As measured, BeI2 (Ibam) has a density of 4.325 g/cm³ (orthorhombic, 298 K) and a = 6.025, b = 11.316, c = 6.035 Å (diffraction, on the paper's own axes). When α-beryllium iodide is calculated with r²SCAN+D3(BJ), the D_calc is 4.220 g/cm^3, the mean nearest-neighbour distance is 2.421 Å, the a-axis length is 6.028 Å, the cell parameter along the b axis is 11.39 Å, the cell length c is 6.026 Å and the avg. NN distance at the I site (2 neighbors) is 2.421 Å.
We ran r2SCAN meta-GGA on CaAuGe in P63/mmc and found that its D_calc is 7.716 g/cm^3, its mean nearest-neighbour distance is 2.773 Å, its a-axis length is 4.412 Å, its cell length c is 7.907 Å and its avg. NN distance at the Au site (3 neighbors) is 2.547 Å.
When WPd2 in Immm is calculated with r2SCAN meta-GGA, the D_calc is 14.81 g/cm^3, the mean nearest-neighbour distance is 2.723 Å, the a-axis length is 2.753 Å, the cell parameter along the b axis is 3.938 Å, the cell length c is 8.206 Å and the avg. NN distance at the W site (12 neighbors) is 2.756 Å.
When CsKAuBi in Ama2 is calculated with r2SCAN meta-GGA, the D_calc is 5.912 g/cm^3, the mean nearest-neighbour distance is 3.158 Å, the a-axis length is 7.227 Å, the cell parameter along the b axis is 7.894 Å, the cell length c is 11.38 Å and the mean interatomic distance between cesium and its 2 nearest neighbouring atoms is 3.692 Å.
We ran r2SCAN meta-GGA on Ca3HgF8 in Pm-3m and found that its D_calc is 4.759 g/cm^3, its mean nearest-neighbour distance is 2.368 Å, its a-axis length is 5.485 Å, its mean interatomic distance between calcium and its 8 nearest neighbouring atoms is 2.364 Å and its mean interatomic distance between mercury and its 8 nearest neighbouring atoms is 2.407 Å.
When CaLaRhCu in Amm2 is calculated with GGA-PBEsol, the D_calc is 6.349 g/cm^3, the mean nearest-neighbour distance is 2.781 Å, the a-axis length is 4.098 Å, the cell parameter along the b axis is 3.965 Å, the cell length c is 11.12 Å and the avg. NN distance at the Cu site (2 neighbors) is 2.618 Å.
We ran r²SCAN+rVV10 on PtTeBr2 in P21/m and found that its D_calc is 7.000 g/cm^3, its mean nearest-neighbour distance is 2.591 Å, its a-axis length is 7.659 Å, its cell parameter along the b axis is 3.787 Å, its cell length c is 8.489 Å and its lattice parameter β (conventional cell) is 111.6 °.
We ran GGA-PBEsol on ordered Li3As0.5P0.5 in P-3m1 (SL with (m, n) = (2, 2)) and found that its D_calc is 2.040 g/cm^3, its mean nearest-neighbour distance is 2.488 Å, its a-axis length is 4.267 Å, its cell length c is 15.24 Å, its mean interatomic distance between phosphorus and its 11 nearest neighbouring atoms is 2.633 Å and its mean interatomic distance between arsenic and its 11 nearest neighbouring atoms is 2.656 Å.
We ran HSE06 hybrid DFT on Mg2Zn5S7 in R3m and found that its D_calc is 3.434 g/cm^3, its mean nearest-neighbour distance is 2.360 Å, its a-axis length is 3.881 Å, its cell length c is 66.71 Å and its avg. NN distance at the Zn site (4 neighbors) is 2.363 Å.
When WTa3Se4Te4 in P3m1 is calculated with r²SCAN+rVV10, the D_calc is 8.865 g/cm^3, the mean nearest-neighbour distance is 2.680 Å, the a-axis length is 3.513 Å, the cell length c is 27.21 Å and the avg. NN distance at the Ta site (6 neighbors) is 2.714 Å.
When CaZnSe2 in R-3m is calculated with r2SCAN meta-GGA, the D_calc is 4.903 g/cm^3, the mean nearest-neighbour distance is 2.766 Å, the a-axis length is 3.985 Å, the cell length c is 19.46 Å and the avg. NN distance at the Ca site (6 neighbors) is 2.925 Å.
We ran r2SCAN meta-GGA on Cu3Au-type AuAg3 and found that its D_calc is 12.48 g/cm^3, its mean nearest-neighbour distance is 2.904 Å, its a-axis length is 4.107 Å and its avg. NN distance at the Au site (12 neighbors) is 2.904 Å.
We ran GGA-PBEsol on LaMg6In2 in P4/mmm and found that its D_calc is 3.880 g/cm^3, its mean nearest-neighbour distance is 2.967 Å, its a-axis length is 4.598 Å, its cell length c is 10.41 Å and its avg. NN distance at the La site (16 neighbors) is 3.675 Å.
We ran HSE06 hybrid DFT on GaAl3AsP2Sb in Cm and found that its D_calc is 3.677 g/cm^3, its mean nearest-neighbour distance is 2.437 Å, its a-axis length is 8.049 Å, its cell parameter along the b axis is 8.054 Å, its cell length c is 5.702 Å and its lattice parameter β (conventional cell) is 90.06 °.
We ran r2SCAN meta-GGA on WTi2VC4 in Pmm2 and found that its D_calc is 7.618 g/cm^3, its mean nearest-neighbour distance is 2.136 Å, its a-axis length is 2.954 Å, its cell parameter along the b axis is 5.440 Å, its cell length c is 5.135 Å and its avg. NN distance at the Ti site (6 neighbors) is 2.219 Å.
When NiCuAl2 in P4/mmm is calculated with r2SCAN meta-GGA, the D_calc is 5.965 g/cm^3, the mean nearest-neighbour distance is 2.516 Å, the a-axis length is 4.097 Å, the cell length c is 2.923 Å and the avg. NN distance at the Cu site (14 neighbors) is 2.683 Å.